DFT results

- CdHgS2 (I-42d, No. 122): DFT (r2SCAN) calculated width of the largest electronic gap close to EF 0.641 eV, calculated E_gap (HOMO-LUMO) 0.641 eV
- HgO (P3221), Se substituting for O, 1 in 12: DD-RSH-CAM calculated width of the largest electronic gap close to EF 2.722 eV, calculated E_gap (HOMO-LUMO) 2.722 eV [measured: undoped HgO (montroydite, Pnma): band gap 1.9 eV]
- strontium orthostannate (Cmce, No. 64), substitutional Zr on the Sr site, 1 out of 8: hybrid DFT (HSE06) calculated width of the largest electronic gap close to EF 3.042 eV, calculated E_gap (HOMO-LUMO) 3.042 eV [measured: undoped Sr2SnO4 (Cmce): optical gap 4.6 eV (roughly, at an unstated temperature, by optical absorption)]
- NaSrLaBr6 (P3): DD-RSH-CAM calculated width of the largest electronic gap close to EF 6.426 eV, calculated E_gap (HOMO-LUMO) 6.426 eV